Computed values

According to DFT-HSE06, K2Na3H5 in C2/m has a calculated smallest direct gap of 4.447 eV, a hole mass (harmonic mean over directions) of 2.010 m_e, a shear modulus (Hill average) of 13.92 GPa, a Young's modulus (Hill average) of 33.37 GPa, a Poisson's ratio (Hill average) of 0.198 and a longitudinal speed of sound in a polycrystal of 5.055 km/s.
According to SG4, V₂ZnN in P6₃/mmc has a formation energy of -0.8 eV per atom.
According to DFT-PBEsol, SrFeIrSe₆ in P312 has an elastic constant C13 of 38.80 GPa, an elastic constant C33 of 41.88 GPa, an elastic constant C44 of 20.76 GPa, a largest spin moment on one atom of 1.159 μB, a Poisson's ratio (Hill average) of 0.342 and a longitudinal speed of sound in a polycrystal of 3.399 km/s.
At the DFT-r2SCAN level, AgMg2AlSe4 in I-42m shows a hole mass (harmonic mean over directions) of 1.620 m_e.
According to BLYP, Y₃AlN in Pm3̄m (under biaxial strain of +1.6% in the (111) plane) has a volume of 23 Å³ per atom.
At the SevenNet-0 (machine-learned potential) level, ScAl₂N₃ in I4̄m2 (ε_[001] = -1%, uniaxial) shows an energy relative to the unstrained cell of 0.390 meV/atom and a uniaxial stress, positive in tension of -1.034 GPa.
At the DFT-r2SCAN level, Na₂MnGeS₄ in I4̄ shows a highest zone-centre vibration of the computed cell of 393.4 cm⁻¹ and a largest spin moment on one atom of 4.311 μB.
At the DFT-PBEsol level, Hf₄AuZn in Cmmm shows a formation energy of -0.3 eV per atom.
According to r²SCAN+D3(BJ), Ag₄CaP₂ in R3̄m has a density of states within about 0.2 eV of the Fermi level of 0.079 states/eV per atom.
At the LC-ωPBE level, Al₄BNPAs₃ in Cm shows a volume of 17 Å³ per atom.
At the DFT-HSE06 level, TiZn3Ga3 in R-3m (remark: doubtful: it includes the strain energy of another functional's geometry) shows a formation energy of -0.2 eV per atom.
At the DFT-HSE06 level, SrCo₂As₂ in I4/mmm (remark: doubtful: it relaxed to a cell whose proportions differ from the given one's by over 8%) shows a magnetic moment of 0.4 μB per atom.
According to HISS, CuNiGe3O8 in Cm (-0.75% biaxial strain in the (100) plane) has a magnetic moment of 0.2 μB per atom.
At the DFT-r2SCAN level, 15R-carborundum in R3m (ε_[112̄0] = +1.6%, uniaxial) shows a lowest optical phonon at the zone centre (negative if imaginary) of 169.1 cm⁻¹.
At the RPA@r²SCAN level, KLiMg₃O₄ in Cm shows a formation energy of -2.5 eV per atom.
At the DFT (LDA) level, In2GaAs3 in Cmc21 (remark: doubtful: it includes the strain energy of another functional's geometry) shows a formation energy of -0.2 eV per atom.
At the DFT (LDA) level, InBSb2 in P-4m2 shows a formation energy of 0.4 eV per atom.
According to AM05, L10 TiIr has a density of states within about 0.2 eV of the Fermi level of 0.986 states/eV per atom, a mean Fermi velocity of 4.285 10⁵ m/s and an energy relative to the Cmmm structure of 18.37 meV/atom.
According to DFT-r2SCAN, Ga4P2AsSb in P3m1 has a volume of 23 Å³ per atom.
According to MACE-MPA-0+D3(BJ) (machine-learned potential), silver aluminium diselenide in P3m1 has a volume of 21 Å³ per atom. In experiments on AgAlSe2 (I-42d), the volume is 23.83 Å³/atom (diffraction).
At the SCAN level, Cs₂H₂FCl₃ in Fmm2 (+2.4% [100] uniaxial strain, lateral dimensions fixed) shows a calculated band gap of 5.3 eV.
At the DFT-r2SCAN level, AgGeSb in P2₁3 shows a density of 7.289 g/cm³, a mean distance to the nearest neighbour of 2.668 Å, a lattice constant a of 6.507 Å and a mean distance from the Ag site to its 6 nearest neighbours of 2.715 Å.
According to PET-OMat-S (machine-learned potential), Ti₃Si₂ in P4/mbm has a formation energy of -0.8 eV per atom.
At the DFT-PBEsol level, YCu₄Ga₂ in I4/mmm shows a bulk modulus of 121 GPa.
At the r²SCAN+SOC level, HfZr₂VN₄ in P6̄m2 shows a density of states within about 0.2 eV of the Fermi level of 0.463 states/eV per atom.
At the DFT-PBEsol level, RbSrBi in P4/nmm shows a volume of 46 Å³ per atom.
At the PET-OMat-S (machine-learned potential) level, IrNiGe₄ in P4/mmm shows a highest zone-centre vibration of the computed cell of 243.7 cm⁻¹.
According to PET-OMat-S (machine-learned potential), WNi in Pmma has a volume of 13 Å³ per atom.
At the r²SCAN+D3(BJ)-ATM level, Mg₂Zn₃Se₅ in I4/mmm shows a density of states within about 0.2 eV of the Fermi level of 0.133 states/eV per atom.
According to DFT-PBEsol, Ca8LiPd3 in P422 has a volume of 28 Å³ per atom.
According to DFT-HSE06, rocksaline MgMoN₂ (under biaxial strain of +2% in the (0001) plane) has a calculated smallest direct gap of 2.324 eV.
At the vdW-DF-cx level, Sr₂ZnGa₃ in Cm shows a density of states within about 0.2 eV of the Fermi level of 0.357 states/eV per atom.